Benchmark for Bi2Pd(SeO3)4 (P21/c)

Band gap
- lab: 2.06 eV (powder, diffuse reflectance absorption edge)
- calculated, HSE06 hybrid DFT: 3.87 eV
- calculated, r2SCAN meta-GGA: 2.31 eV